When the Sc$_{5}$ZrRh$_{4}$(110) surface [P4/mmm, no. 123] (9.0 Å film) is calculated with HSE, the theoretical band gap is 0.0 eV.
We ran GGA-PBEsol on MnRe$_{3}$Au$_{4}$Ga$_{8}$ [Fmm2, no. 42] and found that its theoretical band gap is 0.0 eV.
We ran rVV10 on Ni2CuTe2S4 [Cm] and found that its theoretical band gap is 0.0 eV.
When the NbVSb$_{4}$(010) surface [Cm, no. 8] (3.6 Å film) is calculated with HSE, the theoretical band gap is 0.0 eV.
When the Sc$_{5}$CN$_{4}$(001) surface [I4/m, no. 87] (4.5 Å film) is calculated with HSE, the theoretical band gap is 0.0 eV.
We ran HSE on the W$_{3}$Si$_{4}$(100) surface [I4/mmm, no. 139] (4.8 Å film) and found that its theoretical band gap is 0.0 eV.
We ran GGA-PBEsol on MgSnF$_{6}$ [R-3, no. 148] and found that its theoretical band gap is 5.2 eV.
When the CaIn$_{2}$(11-20) surface [P6$_{3}$/mmc, no. 194] (7.3 Å film) is calculated with GGA-PBEsol, the theoretical band gap is 0.0 eV.
We ran DFT-LDA on a 2D form of InSe$_{2}$ [C2/m, no. 12] (2 layers) and found that its theoretical band gap is 0.2 eV.
We ran PBEsol+SOC on the RbNdO$_{2}$(11-20) surface [R-3m, no. 166] (3.6 Å film) (remark: doubtful: the gap is so narrow that the bands may be crossed or inverted) and found that its theoretical band gap is 0.1 eV.
We ran GGA-PBEsol on the Ta$_{4}$Ir(101) surface [I4/m, no. 87] (9.0 Å film) and found that its theoretical band gap is 0.0 eV.
We ran mTASK on SrCuPtGe$_{2}$ [I-4m2, no. 119] and found that its theoretical band gap is 0.0 eV.
When the K$_{6}$AsBi(11-20) surface [P-6m2, no. 187] (11.9 Å film) is calculated with GGA-PBEsol (remark: doubtful: the gap is so narrow that the bands may be crossed or inverted), the theoretical band gap is 0.1 eV.
When the AgCuAl$_{3}$(11-20) surface [P-3m1, no. 164] (8.4 Å film) is calculated with HSE, the theoretical band gap is 0.0 eV.
We ran HSE on the NiAs-type MgSe(11-20) surface (11.5 Å film) and found that its theoretical band gap is 3.1 eV. In the lab, bulk MgSe (zinc blende, F-43m) shows a band gap of 4.05 eV (300 K).
When CoS2 [Pa-3] is calculated with SCAN, the theoretical band gap is 0.0 eV. Experimentally, CoS2 (Pa-3) has a band gap of 0 eV (a metal, no gap).
We ran r²SCAN on the (11-20) surface of BaIrGaO6 [P312] (5.2 Å film) and found that its theoretical band gap is 1.1 eV.
When MgY$_{8}$S$_{4}$ [I4/m, no. 87] is calculated with HSE, the theoretical band gap is 0.0 eV.
When the Ag$_{2}$Cu$_{3}$Al$_{8}$(110) surface [Cmmm, no. 65] (13.7 Å film) is calculated with AM05, the theoretical band gap is 0.0 eV.
When InGa3S4 [Cm] is calculated with rev-vdW-DF2, the theoretical band gap is 1.1 eV.
We ran GGA-PBEsol on BaSr$_{3}$La$_{2}$O$_{6}$ [C2, no. 5] and found that its theoretical band gap is 0.0 eV.
When Ra$_{2}$SrPo$_{3}$ [P-3m1, no. 164] is calculated with HSE, the theoretical band gap is 2.2 eV.
We ran GGA-PBEsol on rutile SnO$_{2}$ [P4$_{2}$/mnm, no. 136] (remark: doubtful) and found that its theoretical band gap is 0.9 eV. Measurements on it find a band gap of 3.6 eV (300 K, optical).
We ran r²SCAN on a (10-11)-oriented slab of LaZn$_{2}$As$_{2}$ (about 10 Å thick (on the ordered crystal's own axes), with Ga for the outermost Zn) and found that its theoretical band gap is 0.0 eV.
When the (10-10) surface of MgYAl [P63/mmc] (13.1 Å film) is calculated with HSE, the theoretical band gap is 0.0 eV.
We ran HISS on the RuTlTeO$_{6}$(11-20) surface [P312, no. 149] (7.9 Å film) (remark: doubtful) and found that its theoretical band gap is 0.3 eV.
When TaV2Rh3Ni6 [C2/m] is calculated with HSE, the theoretical band gap is 0.0 eV.
We ran HSE on the Sc$_{5}$ZrIn$_{4}$(101) surface [P4/mmm, no. 123] (9.7 Å film) and found that its theoretical band gap is 0.0 eV.
We ran HSE on the (010) surface of Au6Ag5Ge [C2/m] (13.0 Å film) and found that its theoretical band gap is 0.0 eV.
We ran r2SCAN+SOC on IrCu$_{3}$Al$_{6}$ [P3m1, no. 156] and found that its theoretical band gap is 0.0 eV.
We ran r²SCAN on a (100) film of YRh2Ga2 (about 8 Å thick (on the ordered crystal's own axes)) and found that its theoretical band gap is 0.0 eV.
We ran r²SCAN on the Cd$_{3}$Hg$_{2}$Se$_{2}$Te$_{3}$(010) surface [Cm, no. 8] (9.0 Å film) and found that its theoretical band gap is 1.4 eV.